Simulation summary

compound; symmetry; case; functional; remark; result; measured
Li4SbS2Br3; C2/m, #12; -; HSE06 hybrid DFT; -; calculated least direct gap 2.58 eV; -
Ta2MoB4; Imm2; -; r2SCAN meta-GGA; -; "density 11.84 g/cm³; energy above competing phases 7 meV/atom; cohesive energy 7.33 eV/atom; states at Fermi level 0.33 per eV per atom"; -
InHf2NbO8; P1; -; r2SCAN meta-GGA; -; volume 12 Å³/atom; -
LuPd2Bi; Fm-3m, #225; -; r2SCAN meta-GGA; -; "density 12.51 g/cm³; energy above competing phases 108 meV/atom; cohesive energy 4.43 eV/atom; states at Fermi level 0.23 per eV per atom"; -
SrLaMnWO6; I-4, #82; -; a test of r2SCAN+U's magnetic order (no splitting calculated); -; mean altermagnetic splitting in HSE06 0.000 eV; -
pentaniobium trisilicide; P6_3/mcm, #193; -; DFT (PBE); -; "density 6.96 g/cm³; energy above competing phases 92 meV/atom; cohesive energy 6.67 eV/atom; states at Fermi level 0.61 per eV per atom"; density 7.05 g/cm³ (hexagonal, stabilized by carbon, nitrogen and boron)
dilithium cuprate; Immm, #71; -; r2SCAN+rVV10; -; "density 3.78 g/cm³; energy above competing phases -30 meV/atom; cohesive energy 4.18 eV/atom"; density 3.68 g/cm³ (single crystal, X-ray diffraction)
La3TlN; Pm-3m, #221; -; DFT (PBE); -; formation energy -0.8 eV/atom; -
aluminium nitride; -; -; the RPA on formation and cohesion (on PBE's orbitals); -; "formation energy by the RPA -1.56 eV per atom; cohesive energy by the RPA 5.61 eV per atom"; formation enthalpy -76.5 kcal/mol (298 K), cohesive energy 5.76 eV per atom (heats of formation)
NdBiO2Br2; P4mm, #99; -; rev-vdW-DF2; -; "density 7.31 g/cm³; energy above competing phases 5 meV/atom"; -
L21 Au2MnIn; -; -; DFT (PBE); -; "density 12.81 g/cm³; energy above competing phases 67 meV/atom; cohesive energy 3.16 eV/atom; states at Fermi level 0.45 per eV per atom"; -
Ba4CrF10; I4, #79; -; r2SCAN+U; -; volume 20 Å³/atom; -
TlCuZrS3; Cmcm, #63; -; DFT (PBE); -; formation energy -1.0 eV/atom; -
TlTaOCl4; C2, #5; -; r2SCAN+rVV10; -; calculated band gap 2.4 eV; -
FePtF6; P-1, #2; -; r2SCAN meta-GGA; -; "largest atomic moment 3.87 μB; magnetisation 0.45 T; lead of parallel spins over the best other order 13 meV per magnetic atom"; -
Li2Y3Mn2Te8; R-3m, #166; -; DFT (PBE); -; formation energy -0.8 eV/atom; -
chalcopyrite Ga2AsP; -; -; r2SCANh; -; "calculated least direct gap 2.20 eV; density 4.77 g/cm³; energy above competing phases 5 meV/atom"; GaP0.5As0.5 (alloy, F-43m): smallest direct gap 2.04 eV (polycrystal, 1e+17 carriers per cm³, 300 K, electroreflectance)
Ag2GeS3; Cmc2_1, #36; -; r2SCANh; -; calculated band gap 1.6 eV; band gap 1.98 eV (optical absorption edge)
FeBrF2; P42/mnm; -; r2SCAN+U; -; "largest atomic moment 3.94 μB; magnetisation 0.00 T; lead of parallel spins over the best other order -79 meV per magnetic atom"; -
manganese germanium diarsenide; I-42d, #122; -; r2SCAN meta-GGA; -; "largest atomic moment 4.09 μB; magnetisation 0.00 T; lead of parallel spins over the best other order -127 meV per magnetic atom"; -
ScCr2NbS6; R-3, #148; -; r2SCAN+rVV10; -; formation energy -1.3 eV/atom; -
Sr3CoO5; R3m, #160; -; r2SCAN+U; -; volume 15 Å³/atom; -
Mg3SiS4Br2; P2_1, #4; -; r2SCAN meta-GGA; -; volume 22 Å³/atom; -
CoAlO3; R3c, #161; ISPIN = 1; r2SCAN+U; -; volume 9 Å³/atom; -
ZnMnCl4; P2/m, #10; -; r2SCAN+U+rVV10; -; volume 22 Å³/atom; -
SnCl2; Pnma; -; DFT (PBE); -; volume 31 Å³/atom; volume 26.49 Å³/atom (diffraction)
BaMn2O4; Ama2, #40; -; r2SCAN+U+rVV10; -; "density 5.70 g/cm³; energy above competing phases 85 meV/atom"; -
Hf4As2Te3; R3m, #160; -; r2SCAN+rVV10; -; net magnetic moment 0.0 μB/atom; -
RbCoO2; P2_1/c, #14; -; r2SCAN+U; -; volume 18 Å³/atom; -
LaRu4B4; P4_2/n, #86; -; r2SCAN meta-GGA; -; net magnetic moment 0.0 μB/atom; -
LiNdSeS; R3m, #160; -; r2SCAN meta-GGA; 4f moments left out; net magnetic moment 0.0 μB/atom; -
AcPtBi; R3m; -; r2SCAN+rVV10; -; volume 30 Å³/atom; -